CsCu2Cl3 (Cmcm): theory against experiment

Volume. Calculations give 26.27 Å³/atom with r2SCAN meta-GGA, 27.07 Å³/atom with SevenNet-0 (machine-learned potential), 25.9 Å³/atom with HSEsol, 28.59 Å³/atom with DFT (PBE), 25.25 Å³/atom with PET-OMat-S+D3(BJ) (machine-learned potential), 28.2 Å³/atom with HSE06 hybrid DFT, 24.46 Å³/atom with r²SCAN+rVV10, 27.29 Å³/atom with SevenNet-l3i5 (machine-learned potential), 25.83 Å³/atom with rev-vdW-DF2, 25.62 Å³/atom with PET-OMAD-S (machine-learned potential), 25.48 Å³/atom with DFT (PBEsol) and 27.83 Å³/atom with PET-OMat-S (machine-learned potential). Measurements give 26.32 Å³/atom (diffraction) and 26.35 Å³/atom (diffraction).